First-principles data

MGGAC gives a RuRh₅Al₆(001) slab (Immm, #71) (6.3 Å thick film) a computed band gap of 0.00 eV.

HISS+SOC gives an atomically thin sheet of TlGeF₂Br (P2₁/m, #11) (1-layer-thick film) (remark: doubtful: the cell may not be fully relaxed) a computed band gap of 4.04 eV.

HSE06 gives a V₅Ir(100) slab (Cmmm, #65) (4.3 Å thick film) a computed band gap of 0.00 eV.

HSE06 predicts that a Ti₂Al₃(100) slab (I4/mmm, #139) (7.0 Å thick film) has a computed band gap of 0.00 eV.

r2SCAN+D3(BJ) gives an atomically thin sheet of Zr₄Se₃Te₅ (Pm, #6) (layer count 2) a computed band gap of 0.00 eV.

r2SCAN predicts that a TiTaB₃(001) slab (Cmcm, #63) (6.1 Å thick film) has a computed band gap of 0.00 eV.

HSE06 gives the (100) surface of CoCu4Al5 (C2/m) (5.0 Å film) a computed band gap of 0.00 eV.

When Pt3In (Pm-3m) is measured, the band gap is 0 eV (Cu3Au type, a metal, no gap). r2SCAN+SOC gives L12 Pt3In (Pm-3m) a computed band gap of 0.00 eV.

HSE12+SOC predicts that RbAuC₂ (P4/mmm, #123) has a computed band gap of 3.01 eV.

PBE0 predicts that Be₂Zn₂STe₃ (Pmm2, #25) has a computed band gap of 2.96 eV.

PBEsol predicts that the (010) surface of MnRh3Pt (P21/m) (5.7 Å film) (remark: not the ground state) has a computed band gap of 0.00 eV.

AM05 gives CoPt2Pd2 (I4/mmm) a computed band gap of 0.00 eV.

evGW0@r2SCAN gives YRhTe (F-43m, #216) a computed band gap of 0.75 eV.

When bulk CaMoO4 (tetragonal scheelite, I41/a) is measured, the band gap is 3.79 eV (powder, UV-vis diffuse reflectance). HSE06@PBE predicts that a scheelite-type calcium molybdate(001) slab (I4₁/a, #88) (8.5 Å thick film) has a computed band gap of 5.24 eV.

r2SCAN predicts that MoTaNbAlC₃ (Pm, #6) has a computed band gap of 0.00 eV.

r2SCAN gives the (110) surface of HgZnSSe (P2221) (4.1 Å film) a computed band gap of 2.12 eV.

HISS+SOC predicts that BaAg₂Al (R-3m, #166) has a computed band gap of 0.00 eV.

r2SCAN+SOC predicts that InSnGaTe₃ (Fmm2, #42) has a computed band gap of 0.00 eV.

HSE12s gives the (001) surface of BaMgAg (Pnma) (13.5 Å film) a computed band gap of 0.00 eV.

PBEsol predicts that Ti₄Nb₃ (I4/mmm, #139) has a computed band gap of 0.00 eV.

rev-vdW-DF2 predicts that a sheet of Mg2VBr6 (C2/m) (1 layer) has a computed band gap of 1.39 eV.

PBEsol gives TaWS₄ (Pmmn, #59) a computed band gap of 0.00 eV.

HSE06 predicts that CaRuAsF (P4/nmm, #129) has a computed band gap of 0.00 eV.

r2SCAN+D3(BJ) predicts that an atomically thin sheet of CdSn₅O₆ (Pm, #6) (layer count 2) has a computed band gap of 0.60 eV.